According to PET-MAD-S 1.6 (machine-learned potential), rock salt rubidium hydride in Fm3̄m (-0.75% biaxial strain in the (001) plane) has a volume per atom of 26 A^3/atom. When unstrained RbH (Fm-3m) is measured, the volume is 27.50 Å³/atom (diffraction). According to PBEsol, CdZn₃Se₂Te₂ in Pm (+2.4% biaxial strain in the (001) plane) (remark: doubtful) has a hole effective mass m_h* harmonically averaged over directions of 0.452 m0. At the WC level, YbMn₂Sb₂ in P3̄m1 (-3% biaxial strain in the (0001) plane) (remark: doubtful: the average over energy may be far from the value at the Fermi level itself, and can even change the other way) shows a D(E) averaged from about 0.2 eV below to about 0.2 eV above E_F of 0.926 states/eV per atom. According to PBEsol, Hf₉Zr in P6̄m2 has a volume per atom of 22 A^3/atom. According to r2SCAN, 2H-SiGe has a volume per atom of 21 A^3/atom. At the MACE-MPA-0 (machine-learned potential) level, Sr₂HfPbO₆ in C2/m shows a formation energy of -2.7 eV atom⁻¹. At the PBEsol level, Pb₂HfTiO₆ in P4mm shows a min. optical phonon freq. at Γ (imag. as negative) of 38.40 cm-1, a ⟨ε_∞⟩ of 6.561, a static refractive index n(0) averaged over directions of 2.561 and a n_e − n_o of -0.077. At the RPBE level, SnZr₂CGe₂ in I4̄m2 (remark: doubtful) shows a D(E) averaged from about 0.2 eV below to about 0.2 eV above E_F of 0.439 states/eV per atom. At the PET-OMat-S (machine-learned potential) level, ZnSiN₂ (zinc silicon nitride) in P3m1 (+1.2% biaxial strain in the (0001) plane) shows an E(ε) − E(0) of 3.469 meV/atom and an average in-plane stress (σ_xx + σ_yy)/2 (tensile > 0) of 4.235 GPa. According to LDA, Sr2ZrRuO6 in I4/m (+1% biaxial strain in the (001) plane) has a magnetization M of 0.2 μB/atom. According to PBE0@PBE, an isolated sheet of WMoSe₄ has a computed electronic band gap of 2.7 eV. At the r2SCAN level, TaWS₄ in Cm (+3.6% uniaxial strain along [100]) (remark: doubtful: the average over energy may be far from the value at the Fermi level itself, and can even change the other way) shows a D(E) averaged from about 0.4 eV below to about 0.4 eV above E_F of 0.280 states/eV per atom.